DFT results

In the lab, CuTaO3 (R-3c) shows a band gap of 2.23 eV (powder, diffuse reflectance). With r2SCAN+U, we obtain for CuTaO3 (C2/m) a calculated electronic band gap of 2.32 eV.
Calculations on brownmillerite Al2Ca2O5 with DFT (r2SCAN) yield a clamped-ion dielectric permittivity ε(∞) of 3.21, a lowest optic-mode frequency ω_opt,min of 161 cm-1, a maximum phonon frequency ω_max at Γ (with NAC) of 900 cm-1 and a Pekar factor 1/ε_∞ − 1/ε_0 of 0.225.